IrTeBr (space group C2/m) was studied in DD-r2SCANH with spin-orbit coupling, where its Eg^dir − Eg (DD-r2SCANH) equals 0.10 eV.
Within r²SCAN, LiGe2N3 (space group Cmc2_1) (remark: without LO-TO splitting) is found to have a maximum zone-center phonon frequency (no LO-TO splitting) of 880 1/cm.
Within HSE, KSbF6 (space group P312) is found to have a calculated band gap Eg of 8.0 eV.
NiMnI4 (space group R-3m) was studied in spin-polarised G0W0 from HSE06 (with PBE+U's spin-orbit coupling added), where its CBM spin splitting (G0W0+SOC, HSE06 starting point) equals 0.76 eV, its G0W0(HSE06) quasiparticle gap including SOC equals 2.91 eV and its onset of unoccupied d states measured from EC (G0W0+SOC, HSE06 starting point) equals 0.00 eV.
Within r2SCAN+U, Mn2OF2 (space group P-1) is found to have an average volume per atom of 13 Å3/atom.
Experimentally, MgF2 (P42/mnm) has a volume of 10.87 Å³/atom (diffraction). Within r2SCAN+U, magnesium difluoride (MgF2) (space group Fd-3m) is found to have an average volume per atom of 26 Å3/atom.
When GeTe (R3m) is measured, the formation enthalpy is -7.8 kcal/mol (298 K). Within HSEsol, germanium(II) telluride (GeTe) (space group P2_13) is found to have an E_form of 0.0 eV per atom.
Ni2Se (space group Fm-3m) was studied in GGA-PBE, where its E_form equals 0.0 eV per atom.
Tl2TiF6 (space group P-3m1) was studied in HSE, where its average volume per atom equals 17 Å3/atom.
Within PET-MAD, harmonic (on a structure that the potential relaxed and DFT didn't), AgCoS2 (space group R-3m) is found to have a lowest Γ-point optical phonon frequency from a machine-learned potential (negative if imaginary) of 76 1/cm, a MLIP highest zone-center phonon frequency without the non-analytical correction of 410 1/cm, a phonon ω_min over cell-doubling q (ML potential, < 0 if imaginary) of 29 1/cm, a wavenumber of the largest imaginary mode from a machine-learned force field (written as negative, 0 if absent) of 0 1/cm, a highest phonon frequency from a machine-learned interatomic potential of 417 1/cm and a MLIP-predicted mean phonon wavenumber of 244 1/cm.
MgNbSn (space group P4/nmm) was studied in GGA-PBE, where its calculated density equals 6.09 g/cm3, its formation energy with respect to competing phases equals 17 meV/atom, its cohesive energy equals 4.05 eV per atom and its total DOS at the Fermi energy equals 0.41 per eV per atom.
Mg3CoO4 (space group Pm-3m) was studied in PBE+U, where its calculated density equals 4.19 g/cm3.
Within r²SCAN, Fe3Rh3Si2 (space group P-4m2) is found to have a calculated density of 8.80 g/cm3, a formation energy with respect to competing phases of 51 meV/atom, a cohesive energy of 5.44 eV per atom and a total DOS at the Fermi energy of 0.63 per eV per atom.
Within PBE+U, Ac2NiCoO6 (space group R-3) is found to have a max. atomic moment of 1.64 Bohr magnetons, a magnetisation μ0M of 0.28 T and a ferromagnetic stabilization energy relative to the lowest competing magnetic order of 35 meV per magnetic atom.
K5Ni2O6 (space group Immm) was studied in r²SCAN, where its calculated band gap Eg equals 0.3 eV.
Within r²SCAN, LaNb4O6 (space group P4/mmm) is found to have a calculated density of 7.20 g/cm3, a cohesive energy of 6.89 eV per atom and a total DOS at the Fermi energy of 0.38 per eV per atom.
Cs2CdTe4 (space group I-42d) was studied in r2SCAN+rVV10, where its E_form equals -0.8 eV per atom.
Within DD-RSH-CAM, calcium dichloride (CaCl2) (space group Fm-3m) is found to have a calculated DD-RSH-CAM direct–fundamental gap difference Eg,dir − Eg of 0.00 eV.
TaReTe4 (space group Pmma) was studied in r2SCAN+rVV10, where its net magnetization equals 0.0 μB/atom.
Ca2Hg3Tl3 (space group Pn-3m) was studied in r²SCAN, where its calculated density equals 10.21 g/cm3, its formation energy with respect to competing phases equals 44 meV/atom and its total DOS at the Fermi energy equals 0.44 per eV per atom.
Pt2CuZn (space group P4/mmm) was studied in r²SCAN, where its average volume per atom equals 14 Å3/atom.
caesium auride oxide (Cs3AuO) (space group P6_3/mmc) was studied in r2SCAN+rVV10, where its calculated density equals 5.71 g/cm3, its formation energy with respect to competing phases equals -27 meV/atom and its cohesive energy equals 2.67 eV per atom.
UPd2Ga3 (space group P6/mmm) was studied in r²SCAN (remark: the magnetic order is undecided), where its net magnetization equals 0.0 μB/atom.
In experiments on LaAg (Pm-3m), the volume is 26.58 Å³/atom (diffraction). Within r²SCAN, LaAg (space group Pnma) is found to have an average volume per atom of 29 Å3/atom.
When CaF2 (Fm-3m) is measured, the volume is 13.50 Å³/atom (100 K, diffraction). Within GGA-PBE, calcium difluoride (CaF2) (space group Fddd) is found to have an average volume per atom of 14 Å3/atom.
Within r2SCAN+U, CsFeF4 (space group P-62m) is found to have a calculated density of 4.16 g/cm3 and a formation energy with respect to competing phases of -21 meV/atom.
Within HSE, Ba2Cu4Zr3S10 (space group C2/m) is found to have a calculated minimum direct band gap of 1.03 eV.
BOF (space group Pbca) was studied in r2SCAN+D4, where its calculated band gap Eg equals 10.0 eV.
MgMn6Ga4Sn2 (space group P6/mmm) (double counting: fixed, kelvin: 600) was studied in PBEsol+DMFT at 600 K with a fixed double counting, paramagnetic, where its DMFT gap in the paramagnetic phase equals 0.0 eV, its largest long-lived local moment along one axis in paramagnetic DMFT equals 2.9 Bohr magnetons and its largest instantaneous local magnetic moment along one axis from DMFT equals 3.22 Bohr magnetons.
Within r²SCAN, TcGaSi (space group P4/nmm) is found to have an E_form of -0.5 eV per atom.
Within r²SCAN, Ba2LaCuTiO7 (space group I4mm) is found to have a calculated band gap Eg of 0.9 eV.
As measured, SrTiO3 (Pm-3m) has a band gap of 3.2 eV (bulk). Within r²SCAN, cubic strontium titanium trioxide is found to have a calculated band gap Eg of 2.3 eV.